With r²SCAN+U, we obtain for BeMnAl2O6 (Pmn21) an average volume per atom of 8.6 Å3/atom.
Calculations on orthorhombic BeCrVO₄ (Pnma) with DFT-r2SCAN yield an average volume per atom of 9.2 Å3/atom.
Calculations on Mg(IO3)2 (P21) with r²SCAN+rVV10 yield an average volume per atom of 14.3 Å3/atom.
Calculations on rhombohedral RaTcI₆ (R-3m) with r²SCAN+rVV10 yield an average volume per atom of 39.9 Å3/atom.
With DFT-r2SCAN, we obtain for hexagonal CsNaSn₂F₆ (P6₃mc) an average volume per atom of 24.0 Å3/atom.
Experimentally, Co3Sb4O6F6 (I-43m) has a volume of 14.38 Å³/atom (293 K, diffraction). With r²SCAN+U, we obtain for rhombohedral Co₃Sb₄O₆F₆ (R3) an average volume per atom of 14.4 Å3/atom.
Calculations on rhombohedral Li₄BeN₂ (R-3m) with DFT-HSE06 yield an average volume per atom of 9.2 Å3/atom.
Calculations on rhombohedral Al₂(BO₃)F₃ (R32) with r²SCAN+rVV10 yield an average volume per atom of 8.6 Å3/atom.
With r²SCANh, we obtain for RbLiHfO3 (C2/m) an average volume per atom of 15.5 Å3/atom.
With DFT-r2SCAN, we obtain for monoclinic FeSc₃O₆ (Cm) an average volume per atom of 12.3 Å3/atom.
When CuMnO2 (C2/m) is measured, the volume is 11.38 Å³/atom (diffraction). Calculations on monoclinic CuMnO₂ with r²SCAN+rVV10 yield an average volume per atom of 11.3 Å3/atom.
In experiments on GeO2 (P3121), the volume is 13.53 Å³/atom (diffraction). With DFT-HSE06, we obtain for α-quartz GeO₂ an average volume per atom of 14.1 Å3/atom.
When NaAlSi2O6 (C2/c) is measured, the volume is 10.06 Å³/atom (diffraction). Calculations on NaAlSi₂O₆ jadeite with DFT-PBEsol yield an average volume per atom of 10.1 Å3/atom.
When AlN (P63mc) is measured, the volume is 10.43 Å³/atom (diffraction). With r²SCANh, we obtain for wurtzite AlN an average volume per atom of 10.3 Å3/atom.
With r²SCAN+D4, we obtain for La2Bi4O6Te3 (C2/m) an average volume per atom of 20.8 Å3/atom.
As measured, BN (F-43m) has a volume of 5.91 Å³/atom (diffraction). Calculations on zinc-blende BN with DFT-r2SCAN yield an average volume per atom of 5.9 Å3/atom.
With DFT-PBE, we obtain for tetragonal CdSiP₂ (I-42d) an average volume per atom of 21.7 Å3/atom.
Calculations on monoclinic MnZrV₂O₈ (P2) with r²SCAN+U yield an average volume per atom of 10.5 Å3/atom.
Calculations on orthorhombic TaNbAs (Pnma) with DFT-PBE yield an average volume per atom of 17.1 Å3/atom.
With r²SCAN+rVV10, we obtain for rhombohedral PtBTe₃ (R-3) an average volume per atom of 24.1 Å3/atom.
Calculations on rhombohedral Si₉H (R-3m) with DFT-PBE yield an average volume per atom of 20.4 Å3/atom.
Calculations on tetragonal Lu₂AsO₂ (I4/mmm) (spin polarization neglected) with DFT-r2SCAN yield an average volume per atom of 17.0 Å3/atom.
When Cu3PS4 (Pmn21) is measured, the volume is 17.52 Å³/atom (diffraction). With r²SCAN+D3, we obtain for enargite-type Cu₃PS₄ an average volume per atom of 16.8 Å3/atom.
Calculations on trigonal PdHfSe₂ (P-3m1) with HSEsol yield an average volume per atom of 19.1 Å3/atom.